Ac6RuI10 (P-1)
functional: r²SCAN+rVV10
cell volume per atom: 45 Å3/atom

Hf3As (C2/c)
functional: r²SCAN
cell volume per atom: 20 Å3/atom
experimental value: volume 19.83 Å³/atom (diffraction)

Mn2Ni3Ge3 (P63/mcm)
functional: GGA-PBEsol
cell volume per atom: 13 Å3/atom

Ti$_{6}$RhGa (Pm$\bar{3}$)
functional: GGA-PBE
cell volume per atom: 16 Å3/atom

Na$_{3}$RhH$_{4}$ (I4/mmm)
functional: r²SCAN
cell volume per atom: 12 Å3/atom

NaPS3 (P21)
functional: HSE
cell volume per atom: 25 Å3/atom

SrPbTe2 (R-3m)
functional: rev-vdW-DF2
cell volume per atom: 36 Å3/atom

BaPdS$_{3}$ (P6$_{3}$/mmc)
functional: optB86b-vdW
cell volume per atom: 23 Å3/atom

ScCrO3 (R3c)
functional: r²SCAN+rVV10
cell volume per atom: 10 Å3/atom

FePdF$_{6}$ (P$\bar{1}$)
functional: r²SCAN+U
cell volume per atom: 13 Å3/atom

Mg2Ir2Sn (P4/mbm)
functional: r²SCAN
cell volume per atom: 17 Å3/atom

CsAgH$_{2}$ (I$\bar{4}$2d)
functional: HSE
cell volume per atom: 20 Å3/atom

LaNi$_{4}$Sn$_{2}$ (I4/mcm)
functional: r²SCAN
cell volume per atom: 17 Å3/atom

BaTeS$_{3}$ (Pnma)
functional: r²SCAN
cell volume per atom: 29 Å3/atom

PtBe2 (I4/mmm)
functional: GGA-PBE
cell volume per atom: 11 Å3/atom

NaRh$_{2}$Zn$_{3}$ (P6/mmm)
functional: r²SCAN
cell volume per atom: 16 Å3/atom

Ti$_{2}$Ni$_{3}$Sn$_{2}$ (R3m)
functional: GGA-PBE
cell volume per atom: 16 Å3/atom

NaScV$_{3}$O$_{5}$ (Pm)
functional: r²SCAN+U
cell volume per atom: 11 Å3/atom

KAc$_{5}$Bi$_{4}$S$_{2}$ (P$\bar{3}$m1)
functional: optB86b-vdW
cell volume per atom: 37 Å3/atom

Nb4Ni6Sn5 (I-4)
functional: GGA-PBE
cell volume per atom: 18 Å3/atom

Sr$_{2}$Bi$_{2}$O$_{2}$Se$_{3}$ (C2/m)
functional: GGA-PBE
cell volume per atom: 25 Å3/atom
experimental value: Sr2Bi2O2Se3 (P21/c): volume 24.33 Å³/atom (295 K, diffraction)

CsSr$_{2}$TcO$_{6}$ (R3)
functional: r²SCAN
cell volume per atom: 16 Å3/atom

NiO(OH) (Cmc21)
functional: r²SCAN
cell volume per atom: 8 Å3/atom

palmierite (potassium lead sulfate)
functional: r²SCAN
cell volume per atom: 14 Å3/atom
experimental value: volume 14.00 Å³/atom (diffraction)

LiMnTiI$_{6}$ (R3)
functional: r²SCAN+U+rVV10
cell volume per atom: 33 Å3/atom

trinickel tetrasulfide (Ni$_{3}$S$_{4}$) (Fd$\bar{3}$m)
functional: r²SCAN
cell volume per atom: 15 Å3/atom
experimental value: volume 16.05 Å³/atom (diffraction)

RaHgSe2 (Amm2)
functional: r²SCAN+rVV10
cell volume per atom: 33 Å3/atom

Tl$_{2}$CdSnSe$_{4}$ (I$\bar{4}$2m)
functional: r²SCAN+rVV10
cell volume per atom: 28 Å3/atom

Zr$_{6}$TcSb$_{2}$ (P$\bar{6}$2m)
functional: r²SCAN
cell volume per atom: 22 Å3/atom

Y2NiGe2 (Immm)
functional: GGA-PBEsol
cell volume per atom: 19 Å3/atom

bismuth tetroxide (BiO$_{2}$) (P4$_{2}$/mnm)
functional: HSE
cell volume per atom: 15 Å3/atom
experimental value: BiO2 (P21/m): volume 23.80 Å³/atom (298 K, diffraction)

CsCrF6 (R-3m)
functional: r²SCAN+U
cell volume per atom: 18 Å3/atom